First-principles data

Compound, Space group, System, expt., Theory, Remark, Result
tetragonal W2IrPt, "I4/mmm, tetragonal", -, -, r2SCAN meta-GGA, -, product of resistivity and electron mean free path in the ab plane 7.588 10⁻¹⁶ Ω m²; (ρλ)_c 12.65 10⁻¹⁶ Ω m²
tetragonal Nb3V3C5N, "P4/mmm, tetragonal", -, -, mTASK, -, calculated energy band gap 0.0 eV
Sc2GaAlN4, P4/mmm, at 7.5 GPa, -, M08-HX, -, calculated energy band gap 4.7 eV
ZrTi2PdO, I4/mcm, -, -, PBEsol+DMFT, -, largest lasting magnetic moment of any d shell in the paramagnetic regime 0.281 μB; maximum instantaneous local moment of a d shell 1.631 μB; quasi-particle mass in units of the bare band mass 1.263
orthorhombic YZrB4, "Immm, orthorhombic", -, -, r2SCAN meta-GGA, -, cell length a 3.225 angstrom; b 5.601 angstrom; c lattice constant 7.408 angstrom; theoretical density 5.544 g cm⁻³; mean NN distance 2.116 angstrom
trigonal SrMg2PAs, "P3m1, trigonal", -, -, vdW-DF3-opt1, -, arithmetic mean of the Voigt and Reuss shear moduli 40.50 GPa; isotropic Young's modulus in the Voigt–Reuss–Hill (VRH) scheme 97.46 GPa; elastic stiffness coefficient c11 108.8 GPa; elastic stiffness coefficient c12 32.65 GPa; elastic stiffness coefficient c13 28.39 GPa
monoclinic TiMoGe2Si2, "C2, monoclinic", -, -, r2SCAN meta-GGA, -, enthalpy of formation -0.3 eV per atom
orthorhombic NbPdGeSi, "Pmn21, orthorhombic", -, -, DFT (PBEsol), -, wavenumber of the lowest-lying optical phonon at the Brillouin zone centre (negative if imaginary) 88.30 cm⁻¹
cubic MnFeIn2, "Fm-3m, cubic", -, -, r2SCAN meta-GGA, -, theoretical density 8.207 g cm⁻³; mean NN distance 2.818 angstrom; cell length a 6.507 angstrom; average nearest-neighbor distance at the 8-coordinate In site 2.818 angstrom
trigonal Sc3NiPt2, "P-3m1, trigonal", -, -, DFT-LDA, -, electronic DOS in a window of about ±0.4 eV centered on the Fermi energy 0.656 states/eV per atom; ScNi–ScPt mixing energy (Pm-3m endmembers as reference) -13.36 meV/atom
orthorhombic BaAl2O4, "Ama2, orthorhombic", -, BaAl2O4 (P6322): volume 14.88 Å³/atom (diffraction), DFT (PBEsol), -, volume per atom 15 Å³ per atom
trigonal SrRu2O6, "P-31m, trigonal", "(0001) plane strained biaxially by -4.5%, remaining dimensions unchanged", "unstrained SrRu2O6 (P-31m): band gap 0.4 eV (single crystal, 10 K, Ru L3 RIXS)", PBE0, doubtful, calculated minimum direct energy gap 0.994 eV
orthorhombic Li2GeSSe2, "Cmc21, orthorhombic", -, -, DFT (PBEsol), doubtful, m_h* (harmonic average over directions) 0.564 m₀
trigonal Y3ScC2S2, "P3m1, trigonal", -, -, PET-OMat-S (machine-learned potential), -, bulk modulus B_0 108 GPa
Ga2Se2S, Cm, -1.5% biaxial strain in the (100) plane, -, PBE0+SOC, -, calculated minimum direct energy gap 2.568 eV
3R-TaSe2, "R3m, rhombohedral", -, TaSe2 (P63/mmc): volume 21.58 Å³/atom (diffraction), rVV10, -, volume per atom 23 Å³ per atom